Within r²SCAN+SOC, Hf₂TiC₃ in I4/mmm, #139 is found to have a cell volume per atom of 11.8 A^3/atom.
Hf4Ga2CN in P-3m1 was studied in PET-MAD-S 1.6 (machine-learned potential), where its E_form equals -1.04 eV atom⁻¹.
TiS3 in Cmcm (+1.5% biaxial strain in the (010) plane) was studied in HSEsol, where its calculated E_g (direct) equals 0.998 eV. Experimentally, unstrained TiS3 (P21/m) has a band gap of 1.07 eV (optical absorption).
Within DFT-HSE06, Ti₂RuSi₂ in Immm, #71 is found to have a calculated E_gap of 0.00 eV.
Within DFT-PBEsol, NiCu₂Sn₄ in C2/m, #12 (+2% uniaxial strain along [001], other dimensions held) (remark: without LO-TO splitting) is found to have an ω_max(Γ) of 222 cm^-1.
Within DFT-PBEsol, ZrRh₂Ag in P4/mmm, #123 is found to have a θ_D^el of 383.4 K.
CdHgS2 in R3m was studied in DFT-HSE06, where its calculated E_gap equals 1.04 eV.
Within DFT-PBEsol, YMnRuP₂ in I4̄m2, #119 is found to have a D(E) averaged from about 0.4 eV below to about 0.4 eV above E_F of 0.621 states/eV per atom and a highest Γ-point phonon frequency of the simulation cell of 453.9 cm^-1.
PtCuAl₄ in R3̄m, #166 was studied in DFT-r2SCAN, where its ρ(300 K) equals 7.0 μΩ cm.
Within DFT-r2SCAN, KNa4Br5 in R-3m is found to have an E_form of -1.92 eV atom⁻¹.
Ni5Al3 in Cmmm was studied in HSE12s, where its calculated E_gap equals 0.00 eV.
Within DFT-r2SCAN, Cs₂PoBr₅Cl in I4mm, #107 is found to have a CBM effective mass of 0.50 m₀.
Within DFT-PBEsol, TiAuZn₂ in P4/mmm, #123 is found to have a minimum optical phonon frequency ω_min at the Γ point (imaginary modes negative) of 96.06 cm^-1.
Within DFT-r2SCAN, ZrPd₂Cd in Fm3̄m, #225 is found to have a D(E) averaged from about 0.2 eV below to about 0.2 eV above E_F of 0.604 states/eV per atom, a ⟨v_F⟩ of 5.447 10⁵ m/s, a Voigt–Reuss–Hill shear modulus of 36.04 GPa, a Hill-averaged Young's modulus of 99.95 GPa, an elastic tensor component C11 of 168.4 GPa and an elastic tensor component C12 of 136.4 GPa.
Within AM05, In₃GaP₂Sb₂ in R3m, #160 (remark: doubtful: it includes the strain energy of another functional's geometry) is found to have an E_form of -0.14 eV atom⁻¹.
Within PBEsol0, In₃As₂N in I4̄m2, #119 (remark: doubtful: the run may have ended in a false, metastable or unconverged electronic or spin state) is found to have a calculated E_g (direct) of 0.498 eV.
CsRbCa₂Bi₂ in P4mm, #99 was studied in DFT-PBEsol (remark: doubtful), where its low-frequency dielectric constant equals 12.1.
RbLi₅Bi₂ in P3m1, #156 was studied in optB88-vdW, where its E_form equals -0.53 eV atom⁻¹.
MgTi₂B₆ in P6/mmm, #191 was studied in DFT-r2SCAN, where its E_form equals -0.76 eV atom⁻¹.
Within DFT-r2SCAN, Ba₄PBr₅ in Immm, #71 is found to have an average electronic part of the relative permittivity of 3.664 and a directionally averaged long-wavelength refractive index of 1.914.
CSi3 in P-6m2 (+1.5% biaxial strain in the (0001) plane) was studied in PET-OMat-S (machine-learned potential), where its minimum optical phonon frequency ω_min at the Γ point (imaginary modes negative) equals 80.50 cm^-1.
Within vdW-DF3-opt2, Zr3S4Te2 in P3m1 is found to have a D(E) averaged from about 0.2 eV below to about 0.2 eV above E_F of 0.273 states/eV per atom.
Within DFT-PBEsol, InGaAl₂N₄ in P4̄2m, #111 (+1.6% biaxial strain in the (110) plane) is found to have a cell volume per atom of 12.1 A^3/atom.
Within B1WC, Mg₂Ga₂Se₃Te₂ in P3̄m1, #164 (on the lattice of Mg2Al2Se3Te2) is found to have a calculated E_g (direct) of 2.196 eV.